Calculated properties

AlTlTe₂ (No. 71) was studied in r2SCAN+rVV10, where its cell volume per atom equals 33.2 Å^3/atom.

Within r²SCAN, IrCu3Al6 (P3m1) is found to have a cell volume per atom of 14.9 Å^3/atom.

Within r2SCAN+rVV10, PtBiTeCl (No. 29) is found to have a cell volume per atom of 26.3 Å^3/atom.

CPNCl2 (P21) was studied in r2SCAN+D4, where its cell volume per atom equals 24.2 Å^3/atom.

MgSiF₆ (No. 225) was studied in PBE, where its cell volume per atom equals 12.8 Å^3/atom.

Within r²SCAN, Rb2FeVO5 (P21) is found to have a cell volume per atom of 19.1 Å^3/atom.

Within r2SCAN+D4, SeCl₄SO₃ (No. 2) is found to have a cell volume per atom of 21.5 Å^3/atom.

Mn₃Pb₂O₈ (No. 12) was studied in r2SCAN+U, where its cell volume per atom equals 13.3 Å^3/atom.

PdMgTe (No. 216) was studied in PBE, where its cell volume per atom equals 22.0 Å^3/atom.

Ti3CoOsCu (P3m1) was studied in r²SCAN, where its cell volume per atom equals 14.2 Å^3/atom.

Ir₂Ba (No. 227) was studied in r²SCAN, where its cell volume per atom equals 20.4 Å^3/atom.

Within PBE, IrW₃ (No. 223) is found to have a cell volume per atom of 15.8 Å^3/atom.

Within r2SCAN+rVV10, Cu₃Tl₂O₄ (No. 12) is found to have a cell volume per atom of 16.0 Å^3/atom.

When CoO2H (P63/mmc) is measured, the volume is 7.77 Å³/atom (diffraction). CoO₂H (No. 58) (ISPIN = 1) was studied in r2SCAN+rVV10, where its cell volume per atom equals 6.7 Å^3/atom.

LiBePS4 (I-4) was studied in PBE, where its cell volume per atom equals 19.5 Å^3/atom.

Within r²SCAN, InLiK₂F₆ (No. 225) is found to have a cell volume per atom of 13.8 Å^3/atom.

NbGaRa₂O₆ (No. 225) was studied in r2SCANh, where its cell volume per atom equals 13.6 Å^3/atom.

WTa₂CuS₆ (No. 9) was studied in PBE, where its cell volume per atom equals 18.6 Å^3/atom.

Within r2SCAN+U, Mo₂NiO₆ (No. 136) is found to have a cell volume per atom of 10.7 Å^3/atom.

Within r2SCAN+rVV10, EuCsCl₃ (No. 221) is found to have a cell volume per atom of 34.8 Å^3/atom.

RhSrSi (No. 129) (ISPIN = 1) was studied in r²SCAN, where its cell volume per atom equals 24.8 Å^3/atom.

NbNa₃S₄ (No. 215) was studied in r²SCAN, where its cell volume per atom equals 41.0 Å^3/atom.

Measurements on NaSbF6 (Fm-3m) find a volume of 17.13 Å³/atom (diffraction). Within r²SCAN, NaSbF6 (R-3) is found to have a cell volume per atom of 15.2 Å^3/atom.

LuOF (No. 216) was studied in r²SCAN, where its cell volume per atom equals 12.3 Å^3/atom.

Within HSE06+D3, RbAuCO3 (Cmmm) is found to have a cell volume per atom of 15.9 Å^3/atom.

Within LDA, TiRhLiO₄ (No. 26) is found to have a cell volume per atom of 9.9 Å^3/atom.

YMnFeSi2 (I-4m2) was studied in r²SCAN, where its cell volume per atom equals 15.9 Å^3/atom.

Mg₄Gd (No. 166) was studied in PBE, where its cell volume per atom equals 25.0 Å^3/atom.

Within r²SCAN, Ga₂Mo (No. 63) is found to have a cell volume per atom of 15.1 Å^3/atom.

Eu2Pd5Cu (P4/mmm) was studied in r²SCAN, where its cell volume per atom equals 17.6 Å^3/atom.

MoNbN₂ (No. 194) was studied in r²SCAN, where its cell volume per atom equals 10.4 Å^3/atom.

Within PBE, RuAs (No. 62) is found to have a cell volume per atom of 15.5 Å^3/atom.